* Ir2CuAl6 (space group P-3m1): r2SCAN density of states N(E) averaged over approximately EF ± 0.2 eV 0.411 states/eV per atom
* SiV5 (space group Cmmm): SOGGA density of states N(E) averaged over approximately EF ± 0.2 eV 0.951 states/eV per atom
* inverse Heusler Mn2RuSn (space group F-43m): r2SCAN density of states N(E) averaged over approximately EF ± 0.2 eV 0.304 states/eV per atom, average Fermi velocity 5.086 10⁵ m/s, spin polarization around the Fermi energy 75.63 %, largest on-site spin moment 4.005 Bohr magnetons
* Mn3N (space group P-6m2): v2-sregTM density of states N(E) averaged over approximately EF ± 0.2 eV 0.682 states/eV per atom, average Fermi velocity 3.322 10⁵ m/s
* Cu2Sn3 (space group P-3m1): rMS-RPBEl density of states N(E) averaged over approximately EF ± 0.2 eV 0.392 states/eV per atom
* AlAuSr2 (space group R3m), in the Sr2PdAl lattice: vdW-DF2 density of states N(E) averaged over approximately EF ± 0.2 eV 1.040 states/eV per atom, average Fermi velocity 3.107 10⁵ m/s
* GaHf2Li (space group Fm-3m): r2SCAN+SOC density of states N(E) averaged over approximately EF ± 0.2 eV 0.498 states/eV per atom, average Fermi velocity 3.418 10⁵ m/s
* HfTiZn (space group P4/nmm): optB88-vdW density of states N(E) averaged over approximately EF ± 0.2 eV 1.207 states/eV per atom
* Hf4RhZn (space group P4/mmm), (001)-plane biaxial strain: +1%: r2SCAN density of states N(E) averaged over approximately EF ± 0.2 eV 0.563 states/eV per atom, energy relative to the unstrained structure 2.235 meV atom⁻¹, mean in-plane stress σ∥ (positive = tensile) 1.940 GPa
* Pb2SiGe2 (space group Cm), on the lattice of Sn2SiGe2: BEEF-vdW density of states N(E) averaged over approximately EF ± 0.2 eV 0.152 states/eV per atom
* Na2PbSb2 (space group Ibam): r2SCAN density of states N(E) averaged over approximately EF ± 0.2 eV 0.248 states/eV per atom
* ordered Zr0.25Ti0.75C (space group Pm-3m): WC density of states N(E) averaged over approximately EF ± 0.2 eV 0.146 states/eV per atom
* AsPt2Te (space group P-6m2): mBEEF density of states N(E) averaged over approximately EF ± 0.2 eV 0.604 states/eV per atom, average Fermi velocity 5.504 10⁵ m/s
* Al3CuLa (space group I4mm), in the LaAuAl3 lattice: optB88-vdW density of states N(E) averaged over approximately EF ± 0.2 eV 0.312 states/eV per atom
* CuNiRu (space group I4mm): r2SCAN density of states N(E) averaged over approximately EF ± 0.2 eV 1.179 states/eV per atom, average Fermi velocity 2.938 10⁵ m/s, direction-averaged Drude plasma frequency 5.495 eV, in-plane Drude plasma frequency 5.863 eV, Drude plasma energy ħω_p along the c axis 4.671 eV, mean ρ0 × λ over crystal directions 6.255 10⁻¹⁶ Ω m²
* AlCu2Ir (space group F-43m): r2SCAN density of states N(E) averaged over approximately EF ± 0.2 eV 0.340 states/eV per atom, average Fermi velocity 7.516 10⁵ m/s, direction-averaged Drude plasma frequency 6.635 eV, mean ρ0 × λ over crystal directions 9.309 10⁻¹⁶ Ω m²
* CuTa2V3 (space group R-3m): PBEsol density of states N(E) averaged over approximately EF ± 0.2 eV 1.192 states/eV per atom, polycrystalline shear modulus in the Voigt-Reuss-Hill approximation 81.93 GPa, polycrystalline Young's modulus (Hill) 217.3 GPa, C11 303.8 GPa, C12 158.8 GPa, C13 144.8 GPa
* W (space group Im-3m), uniaxial strain ∥ [111]: -0.5%: optB86b-vdW density of states N(E) averaged over approximately EF ± 0.2 eV 0.460 states/eV per atom, average Fermi velocity 8.206 10⁵ m/s, direction-averaged Drude plasma frequency 7.744 eV, in-plane Drude plasma frequency 7.719 eV, Drude plasma energy ħω_p along the c axis 7.794 eV, mean ρ0 × λ over crystal directions 8.132 10⁻¹⁶ Ω m² [experimental value: W (Im-3m): product of resistivity and mean free path 10.1 10⁻¹⁶ Ω m² (film, by Fuchs' model, Fuchs-Sondheimer fit of resistivity against thickness); unstrained W (Im-3m): plasma energy 6.41 eV (Drude fit by eye to infrared optical constants), plasma energy 6.2 eV (295 K, Drude fit)]
* Ni2Ta5 (space group I4/mmm): r2SCAN+rVV10 density of states N(E) averaged over approximately EF ± 0.2 eV 0.883 states/eV per atom
* Pd2Te (space group P6_3/mmc): PBEsol density of states N(E) averaged over approximately EF ± 0.2 eV 0.569 states/eV per atom, direction-averaged Drude plasma frequency 6.083 eV, in-plane Drude plasma frequency 6.002 eV, Drude plasma energy ħω_p along the c axis 6.243 eV, mean ρ0 × λ over crystal directions 9.754 10⁻¹⁶ Ω m², basal-plane resistivity scaling figure of merit (ρ0λ) 10.21 10⁻¹⁶ Ω m²
* AuNb6Ta (space group Pm-3): LDA (remark: doubtful: the average over energy may be far from the value at the Fermi level itself, and can even change the other way) density of states N(E) averaged over approximately EF ± 0.2 eV 1.352 states/eV per atom
* Mg6Ir2Au (space group P-3m1): LDA (VWN) density of states N(E) averaged over approximately EF ± 0.2 eV 0.412 states/eV per atom
* cubic Laves phase Co2Nb, uniaxially strained by +3% along [111], zero transverse strain: r2SCAN+SOC density of states N(E) averaged over approximately EF ± 0.2 eV 1.538 states/eV per atom, energy relative to the unstrained structure 14.32 meV atom⁻¹, uniaxial tensile stress (negative in compression) 11.69 GPa
* ordered Mg0.75Zn0.25Au (space group P4/mmm): PBEsol density of states N(E) averaged over approximately EF ± 0.2 eV 0.275 states/eV per atom, polycrystalline shear modulus in the Voigt-Reuss-Hill approximation 28.95 GPa, polycrystalline Young's modulus (Hill) 79.29 GPa, C11 117.9 GPa, C12 91.15 GPa, C13 96.26 GPa